Calculated properties

Task: estimate the GGA-PBEsol result for PtRh2Ni3Al6 (Pmm2) (+1.5% (100) biaxial strain).
Answer: cell volume per atom 12.9 Å^3/atom

Q: What does PET-MAD-S 1.6 (machine-learned potential) give for B2Te5 (I4/m)?
A: The cell volume per atom is 27.2 Å^3/atom.

Task: estimate the MACE-MPA-0 (machine-learned potential) result for AgCd2AlTe4 (Pm).
Answer: cell volume per atom 34.4 Å^3/atom

Task: estimate the GGA-PBEsol result for WSnSi (Cm).
Answer: cell volume per atom 16.3 Å^3/atom

Task: estimate the GGA-PBEsol result for BaSr7Zn4S12 (Pm).
Answer: cell volume per atom 23.7 Å^3/atom

Task: estimate the GGA-PBE result for cubic BaFeO3 (Pm-3m) (ferromagnetic (001) planes stacked antiferromagnetically).
Answer: cell volume per atom 12.5 Å^3/atom
In the lab, BaFeO3 (R3m) shows a volume of 13.08 Å³/atom (293 K, diffraction).

Q: What does rSCAN give for wurtzite AlN?
A: The cell volume per atom is 10.3 Å^3/atom.
In experiments on AlN (P63mc), the volume is 10.43 Å³/atom (diffraction).

Q: What does r²SCAN give for θ-Ni2Si (P63/mmc)?
A: The cell volume per atom is 10.7 Å^3/atom.
When it is measured, the volume is 10.22 Å³/atom (diffraction).

Task: estimate the GGA-PBEsol result for BaSrHf2O6 (P4/mmm).
Answer: cell volume per atom 14.0 Å^3/atom

Task: estimate the WC result for NiCu5Al2 (R-3m) (-2% (11-20) biaxial strain).
Answer: cell volume per atom 11.6 Å^3/atom

Task: estimate the PET-OMAD-S (machine-learned potential) result for SrAuSi3 (I4mm) (+2.25% (001) biaxial strain).
Answer: cell volume per atom 19.4 Å^3/atom

Task: estimate the SevenNet-l3i5 (machine-learned potential) result for LuScTi2O7 (C2).
Answer: cell volume per atom 13.9 Å^3/atom